DFT results

| crystal | space group | system | functional | remark | result | measured |
|---|---|---|---|---|---|---|
| Pb<sub>3</sub>ZnS<sub>2</sub>Se<sub>2</sub> | Cm | - | DFT (PBEsol) | - | orientationally averaged effective hole mass (harmonic average) 0.580 m0 | - |
| Mg<sub>2</sub>CeLa | Fm-3m | (001) in-plane biaxial strain of -1% | DFT (PBEsol) | - | theoretical density 4.804 g/cm3; mean nearest-neighbour distance 3.326 Å; distance from magnesium to the closest atom in its first coordination shell 3.326 Å; maximum distance from Mg to its first-shell neighbors 3.326 Å; out-of-plane strain normal to (001) 1.349 % | - |
| Mg<sub>2</sub>Cd<sub>2</sub>SeTe<sub>3</sub> | Fmm2 | (001) in-plane biaxial strain of +2.4% | HSE06@PBE | - | calculated minimum direct band gap 2.056 eV | - |
| defect chalcopyrite CdIn<sub>2</sub>Te<sub>4</sub> | - | lattice fixed to that of CdGa<sub>2</sub>Te<sub>4</sub> | PBE0 | - | calculated energy band gap 2.2 eV | unstrained CdIn2Te4 (I-4): band gap 1.27 eV (optical absorption) |
| Sn<sub>2</sub>SbNbO<sub>6</sub> | Amm2 | - | rev-vdW-DF2 | - | cell volume per atom 17 A^3/atom | - |
| Ti<sub>6</sub>AlSiC<sub>4</sub> | P-6m2 | - | DFT (PBEsol) | - | E<sub>form</sub> -0.9 eV atom⁻¹ | - |
| MgSn<sub>2</sub>GeO<sub>4</sub> | Cm | - | rev-vdW-DF2 | - | cell volume per atom 15 A^3/atom | - |
| Si<sub>2</sub>GeO<sub>6</sub> | C222 | (010) in-plane biaxial strain of +2% | DFT (PBEsol) | doubtful | orientationally averaged effective hole mass (harmonic average) 2.881 m0 | - |
| Sn<sub>2</sub>SiGe<sub>3</sub> | Imm2 | (001) in-plane biaxial strain of +0.5% | DFT (PBEsol) | - | lattice constant a 4.192 Å; lattice constant b 4.212 Å; cell length c 17.78 Å; theoretical density 5.112 g/cm3; mean nearest-neighbour distance 2.526 Å; distance from germanium to the closest atom in its first coordination shell 2.468 Å | - |
| ferroelectric LiNbO3 | R3c | +1.2% biaxial strain in the (11-20) plane | DFT (PBE) | - | cell volume per atom 11 A^3/atom | unstrained LiNbO3 (R3c): volume 10.61 Å³/atom (293 K, diffraction) |
| alpha-Ga2O3 | R-3c | at 1.5 GPa | DFT (PBE) | - | calculated minimum direct band gap 3.115 eV | Ga2O3 (corundum, R-3c) at ambient pressure: smallest direct gap 5.32 eV |
| ordered Sc<sub>0.5</sub>In<sub>0.5</sub>N | R-3m | (10-10) in-plane biaxial strain of +2%, no out-of-plane cell relaxation | MACE-MPA-0 (machine-learned potential) | without LO-TO splitting | ω<sub>max</sub>(Γ) 474 cm⁻¹ | - |
| CuMnSb | I-4m2 | - | DFT (PBE) | - | N(E) within ~0.4 eV of E<sub>F</sub> 0.315 states/eV per atom; largest local magnetic moment (spin contribution) 4.316 μB | CuMnSb (cubic half-Heusler, F-43m): ordered moment 3.9 μB (for Mn) |
| SnPbO3 | Amm2 | - | mBJ | - | calculated energy band gap 2.8 eV | SnPbO3 (Fd-3m): band gap 2.8 eV (powder, UV-vis diffuse reflectance) |
| WMoTe4 | - | sheet | Stillinger-Weber (force field) | without LO-TO splitting | ω<sub>max</sub>(Γ) 315 cm⁻¹ | - |
| Pt3Pd4NiSi8 | Pm | at 3 GPa | DFT-LDA | - | N(E) within ~0.4 eV of E<sub>F</sub> 0.255 states/eV per atom | - |
| ordered ZnS<sub>0.5</sub>Se<sub>0.5</sub> | P3m1 | uniaxial strain ∥ [0001]: +1%, transverse dimensions constant | MACE-MPA-0 (machine-learned potential) | - | strain energy E<sub>s</sub> 0.792 meV atom⁻¹; applied uniaxial stress (σ > 0 for tension) 1.156 GPa | - |
| MgCd<sub>2</sub>S<sub>3</sub> | Pmn2<sub>1</sub> | - | DFT-LDA | - | orientationally averaged effective hole mass (harmonic average) 0.580 m0 | - |
| ordered TaGa<sub>0.5</sub>Al<sub>0.5</sub> | Cmmm | - | MACE-MPA-0 (machine-learned potential) | - | E<sub>form</sub> -0.2 eV atom⁻¹ | - |
| YbC6 | P63/mmc | -2.25% biaxial strain in the (0001) plane | DFT (PBEsol) | - | lattice constant a 4.227 Å; mean nearest-neighbour distance 1.584 Å | unstrained YbC6 (stage-1 graphite intercalation compound, A-alpha-A-beta stacking, P63/mmc): a = 4.32, c = 9.14 Å |
| Hf3VS8 | P-3m1 | +1% biaxial strain in the (0001) plane | LDA+U | - | net magnetization 0.1 μ_B/atom | - |
| SnSi7C8 | P3m1 | - | DFT (PBEsol) | - | electron band mass 0.37 m0 | - |
| NiCu<sub>2</sub>Al | R-3m | - | LAK | - | N(E) within ~0.2 eV of E<sub>F</sub> 0.629 states/eV per atom; Fermi velocity averaged over the Fermi surface 4.209 10⁵ m/s | - |
| C16 Zr2Ni | I4/mcm | -4.5% uniaxial strain along [100] | DFT (PBEsol) | - | N(E) within ~0.2 eV of E<sub>F</sub> 1.077 states/eV per atom | - |
| Hg<sub>3</sub>PAs | P-6m2 | - | PBE+D3 | - | E<sub>form</sub> 0.3 eV atom⁻¹ | - |
| Nb<sub>2</sub>CS<sub>2</sub> | - | isolated sheet, uniaxial Δa/a<sub>0</sub> = +3% at fixed transverse dimensions, with a the shortest lattice vector | DFT (PBE) | - | N(E) within ~0.2 eV of E<sub>F</sub> 0.300 states/eV per atom | - |
| ordered Hf<sub>0.75</sub>Ti<sub>0.25</sub>O<sub>2</sub> | I-42m | -1.2% strain applied along the [110] axis | r2SCAN meta-GGA | doubtful | electron band mass 2.87 m0 | - |
| VOCl | P2/c | - | DFT (PBEsol) | - | net magnetization 0.0 μ_B/atom | - |
| B1 CdS | - | - | HSE06 hybrid DFT | - | calculated energy band gap 1.2 eV | CdS (wurtzite, P63mc): band gap 2.45 eV |
| LaYO<sub>2</sub>F<sub>2</sub> | R3m | - | r2SCAN meta-GGA | - | calculated minimum direct band gap 5.005 eV | - |
| Fe<sub>3</sub>PdNi<sub>2</sub> | C2/m | (001) in-plane biaxial strain of -1% | DFT (PBEsol) | - | maximum distance from Pd to its first-shell neighbors 2.624 Å; out-of-plane strain normal to (001) 0.961 % | - |
| ordered AlSe<sub>0.75</sub>S<sub>0.25</sub> | P3m1 | lattice fixed to that of Ga<sub>4</sub>Se<sub>3</sub>S | GW (G0W0@PBE) | - | calculated minimum direct band gap 2.926 eV | - |